{"compound": "Mg2Pd4Sc3", "space_group": "P-3m1", "method": "SevenNet-l3i5 (machine-learned potential)", "K0 [GPa]": 76}
{"compound": "CrRhTi2", "space_group": "P4/mmm", "system": "neutral V(Ti) center, vs. pure elements, 32 atoms/cell", "method": "r2SCAN", "defect formation energy [eV]": 2.23}
{"compound": "ordered AlP0.8Sb0.2", "space_group": "Cm", "system": "neutral V(P) center (site 3 of 4), supercell of 30 atoms", "method": "HSE06", "calculated occupied-unoccupied gap [eV]": 0.000}
{"compound": "CrMoN5W3", "space_group": "P3m1", "method": "MS-PBEl", "density of states N(E) averaged over approximately EF ± 0.4 eV [states/eV per atom]": 0.649}
{"compound": "InZr3", "space_group": "P63/mmc", "system": "(10-10) surface, 10.8 Å thin film", "method": "PBEsol", "work function φ [eV]": 3.45}
{"compound": "Ca2IrLa", "space_group": "Pnma", "system": "(1 0 0) surface, 7.5 Å thin film", "method": "mBEEF", "remark": "doubtful: it includes the strain energy of another functional's geometry", "γ_surf [J/m2]": 0.69}
{"compound": "Ga3Ni4SnSr2", "space_group": "C222", "system": "Cu(Ni) center (site 2 of 3), substituted fraction x = 1/12", "method": "r2SCAN", "density of states N(E) averaged over approximately EF ± 0.4 eV [states/eV per atom]": 0.555}
{"compound": "CGaTi2", "space_group": "R-3m", "system": "neutral Ti(Ga) center, vs. pure elements, 28 atoms/cell", "method": "r2SCAN", "defect formation energy [eV]": 1.60}
{"compound": "Mo5Ta2", "space_group": "R-3m", "method": "HSE06", "density of states N(E) averaged over approximately EF ± 0.2 eV [states/eV per atom]": 0.340}
{"compound": "Ca2CrNbO6", "space_group": "P21/c", "system": "(010) surface, 8.2 Å film", "method": "HSE12", "remark": "not the ground state", "magnetic moment per atom [μ_B/atom]": 0.30}
{"compound": "Gadox (Gd2O2S)", "method": "HSE06", "max. atomic spin moment ms [Bohr magnetons]": 6.932, "observed": "ordered moment = 6.78 μB (powder, for Gd, 1.8 K, magnetisation plateau above 12 T)"}
{"compound": "HfNi4Ti5Zn2", "space_group": "I4/mmm", "method": "PET-OMat-S (machine-learned potential)", "arithmetic mean of the Voigt and Reuss shear moduli [GPa]": 22.09, "Hill-averaged Young's modulus [GPa]": 62.89, "highest Γ-point phonon frequency of the simulation cell [cm^-1]": 289.0, "Poisson's ratio (Hill)": 0.423, "longitudinal wave velocity of the polycrystalline aggregate [km s⁻¹]": 4.735, "aggregate shear-wave velocity VS [km s⁻¹]": 1.728}
{"compound": "AlCoF6", "space_group": "R-3", "system": "(10-10) surface, 7.2 Å thin film", "method": "HSEsol", "calculated Eg [eV]": 3.04}
{"compound": "CrGaMn2", "space_group": "P4/mmm", "system": "(1 1 0) surface, 8.0 Å thin film", "method": "PBEsol+DMFT", "largest lasting magnetic moment of any d shell in the paramagnetic regime [Bohr magnetons]": 4.615, "instantaneous d-shell moment (maximum over sites) [Bohr magnetons]": 4.663}
{"compound": "ordered GaAs0.875Sb0.125", "space_group": "Pm", "system": "neutral As(Ga) center (site 4 of 8), supercell of 32 atoms", "method": "evGW@r²SCAN", "remark": "doubtful: the step to a band edge, which was taken from another method's bands, may not hold here", "calculated maximum gap around the Fermi energy [eV]": 0.740, "calculated occupied-unoccupied gap [eV]": 0.740}
{"compound": "BaCaPb", "space_group": "P4/nmm", "system": "(1 0 1) surface, 8.9 Å thin film", "method": "HSE06", "remark": "doubtful: the gap is so narrow that the bands may be crossed or inverted", "calculated Eg [eV]": 0.11}
{"compound": "ordered SrMg0.25Zn0.75", "space_group": "Pmm2", "system": "Zr(Sr) center (next to 7 Zn), substituted fraction x = 1/16", "method": "r2SCAN", "substitution energy [eV]": 1.34}
{"compound": "Nb2Se7TeW2", "space_group": "P1", "system": "S(Se) center (site 3 of 7), substituted fraction x = 1/14", "method": "HSE06+D3(BJ)", "remark": "doubtful: the cells may differ in a second way, such as a distortion that only some of them made, so their differences needn't come from the stated change", "density of states N(E) averaged over approximately EF ± 0.4 eV [states/eV per atom]": 0.259}
{"compound": "zinc-blende CdS", "space_group": "F-43m", "method": "HSE06", "mean atomic volume [Å^3/atom]": 25.5, "observed": "volume = 24.81 Å³/atom (diffraction)"}
{"compound": "AgMgSn", "space_group": "F-43m", "method": "LDA", "calculated Eg [eV]": 0.00}
{"compound": "LaOs4Y", "space_group": "F-43m", "system": "Sr(Y) center, substituted fraction x = 1/4", "method": "MACE-MPA-0 (machine-learned potential)", "substitution energy [eV]": 1.76}
{"compound": "α-Sn", "space_group": "Fd-3m", "system": "Lu substituting for Sn, 6.25% Lu", "method": "SCAN", "density of states N(E) averaged over approximately EF ± 0.4 eV [states/eV per atom]": 0.341}
{"compound": "HfMn6Sn6", "space_group": "P6/mmm", "system": "(10-11) surface, 12.2 Å thin film", "method": "AM05", "magnetic moment per atom [μ_B/atom]": 1.06}
{"compound": "HfNbV2O8", "space_group": "Cm", "system": "Ta substituting for V (6-fold site), 1 in 6", "method": "HSE03", "net spin magnetisation per cell [Bohr magnetons]": 9, "max. atomic spin moment ms [Bohr magnetons]": 1.648}